Calculations on a sheet of trigonal ordered GaSe0.5S0.5 (P3m1, no. 156) (2 layers thick) with DFT-HSE06 yield a calculated band gap of 2.63 eV.
With DFT (LDA), we obtain for the (11-20) surface plane of rhombohedral MgGaInO4 (R3m, no. 160) (8.5 Å slab) a calculated band gap of 1.54 eV.
Calculations on the (001) surface plane of monoclinic hafnium oxide (7.9 Å slab) with HSE06@PBE yield a calculated band gap of 6.12 eV. In experiments on bulk HfO2 (monoclinic, P21/c), the band gap is 5.7 eV.
With DFT-PBE, we obtain for the (001) surface plane of MnP-type vanadium arsenide (Pnma, no. 62) (6.3 Å slab) a calculated band gap of 0.00 eV. In the lab, bulk VAs (Pnma) shows a band gap of 0 eV (metallic, no gap).